DFT results

At the r²SCAN level, rutile SnO2 [No. 136] shows a shear modulus of 99 GPa and an E of 255 GPa. As measured, it has a shear modulus of 98 GPa (polycrystal, ultrasonic) and a Young's modulus of 263 GPa (298 K).

According to r2SCAN+U+rVV10, TiGeO3 [No. 148] has a volumetric mass density of 4.05 g/cc and an E_hull (compound itself excluded from the hull) of 119 meV atom⁻¹.

According to AFQMC on cohesion (with the RPA's size correction), RuSi4P4 [No. 1] has a cohesive energy from auxiliary-field quantum Monte Carlo of 4.839 eV per atom and a correlation share of E_coh of 54 %.

According to r²SCAN, the (105) surface of SmPtGe2 [No. 71] has a work function of 4.00 eV.

According to r²SCAN, the (101) surface of Li2CaSiSe4 [No. 121] has a surface formation energy of 0.43 J/m2.

According to r2SCAN+D4, Bi2GeTe4 [No. 166] (remark: without spin-orbit coupling) has a calculated band gap Eg of 0.86 eV. When it is measured, the band gap is 0.23 eV.

According to r2SCAN+U+rVV10, Mn5(TeO3)4Cl2 [P21/c] has a volume per atom of 15.5 Å^3/atom. Experimentally, Mn5(TeO3)4Cl2 (P21/c) has a volume of 15.94 Å³/atom (293 K, diffraction).

According to the filling of voids (a learned potential's choice of filling), YVO3 [No. 62] has a number of Li atoms inserted per formula unit of 1.